DFT results

TaNbO₄ [Cmmm, #65] / PBEsol / average volume per atom 11.7 Å³/atom
PbZnS2 [P3m1] / LDA / average volume per atom 24.5 Å³/atom
HfS₂ [P6₃mc, #186] / r2SCAN+D3(BJ) (remark: doubtful) / average volume per atom 22.4 Å³/atom
KSnAs [P6₃mc, #186] / PET-OMAD-S+D3(BJ) (machine-learned potential) / average volume per atom 29.0 Å³/atom; vs experimental value: volume 31.13 Å³/atom (diffraction)
Na₄FeO₃ [Cc, #9], +1% uniaxial strain along [001] / r²SCAN / average volume per atom 14.7 Å³/atom; vs experimental value: unstrained Na4FeO3 (Cc): volume 14.99 Å³/atom (diffraction)
fluorite-type LuH₂ [Fm-3m, #225], +1% biaxial strain in the (111) plane / PBEsol / average volume per atom 10.3 Å³/atom; vs experimental value: unstrained LuH2 (Fm-3m): volume 10.62 Å³/atom (diffraction)
Pb₂SnSe₃ [P-3m1, #164], at 3 GPa / PBE / average volume per atom 27.7 Å³/atom
GeC [Cm, #8] / PBE / average volume per atom 12.8 Å³/atom
Nd₂CuO₄ [I4/mmm, #139], +4.5% uniaxial strain along [100] / PET-OMat-S (machine-learned potential) / average volume per atom 14.1 Å³/atom; vs experimental value: unstrained Nd2CuO4 (I4/mmm): volume 13.57 Å³/atom (293 K, diffraction)
MgZnSn₂O₆ [R3, #146], +1% biaxial strain in the (11-20) plane / rigid-ion Morse (force field) / average volume per atom 11.5 Å³/atom
SnC [P6₃/mmc, #194] / LDA / average volume per atom 19.6 Å³/atom
CoFeNi₂ [P4mm, #99] / MACE-MPA-0 (machine-learned potential) / average volume per atom 11.2 Å³/atom
Pb₂SSe [R-3m, #166] / LDA / average volume per atom 25.8 Å³/atom
In4Te2SeS [P3m1] / PET-OMat-S+D3(BJ) (machine-learned potential) / average volume per atom 31.5 Å³/atom
KMnF₃ [P4/mmm, #123] / optB88-vdW / average volume per atom 14.8 Å³/atom; vs experimental value: KMnF3 (Pm-3m): volume 14.65 Å³/atom (293 K, diffraction)
AuGaF₄ [Cmmm, #65] / PBE+D3(BJ) / average volume per atom 15.3 Å³/atom
Ba₂CaWO₆ [I4/m, #87], -1.5% biaxial strain in the (110) plane / PET-OMAD-S (machine-learned potential) / average volume per atom 14.3 Å³/atom; vs experimental value: unstrained Ba2CaWO6 (I4/m): volume 14.81 Å³/atom (diffraction)
HgGaSSe [P-6m2, #187] / rVV10 / average volume per atom 27.7 Å³/atom
HfTiN₂ [P4/mmm, #123], -1% biaxial strain in the (001) plane / PET-OMAD-S (machine-learned potential) / average volume per atom 10.3 Å³/atom
Li₄MgGeO₄ [C2/m, #12] / MACE-MPA-0 (machine-learned potential) / average volume per atom 9.9 Å³/atom
NiAl2 [P-3m1], +0.5% biaxial strain in the (0001) plane / SevenNet-0 (machine-learned potential) / average volume per atom 13.9 Å³/atom
YScInN3 [P3m1], -0.8% biaxial strain in the (11-20) plane / MACE-MPA-0 (machine-learned potential) / average volume per atom 13.0 Å³/atom
In2GaAs2Sb [P-3m1], -1.6% biaxial strain in the (0001) plane / r²SCAN / average volume per atom 22.9 Å³/atom
Au₂Ag₃In₃ [Pmm2, #25], -4.5% uniaxial strain along [100] / PBEsol / average volume per atom 18.7 Å³/atom
ScTaO₄ [P-1, #2], +1% uniaxial strain along [100] / SevenNet-l3i5 (machine-learned potential) / average volume per atom 11.3 Å³/atom
Mo₂SSeTe₂ [Cm, #8] / rVV10 / average volume per atom 23.2 Å³/atom
TiNb₄C₂N₃ [R-3m, #166], at 5 GPa / PBEsol / average volume per atom 10.4 Å³/atom
ScIn₂GaO₆ [R3, #146], -1% uniaxial strain along [1-100] / SevenNet-l3i5+D3(BJ) (machine-learned potential) / average volume per atom 11.9 Å³/atom
W₃Re [P2/m, #10], +1% biaxial strain in the (001) plane / EAM (force field) / average volume per atom 15.3 Å³/atom
PTaO₄ [Cmmm, #65] / MACE-MPA-0+D3(BJ) (machine-learned potential) / average volume per atom 10.0 Å³/atom
BaSrSb4O12 [P2/m], -0.75% biaxial strain in the (001) plane / PBE / average volume per atom 15.7 Å³/atom
B1 SiC / SCAN / average volume per atom 8.1 Å³/atom; vs experimental value: SiC (51-layer polytype, R3m): volume 10.34 Å³/atom (diffraction)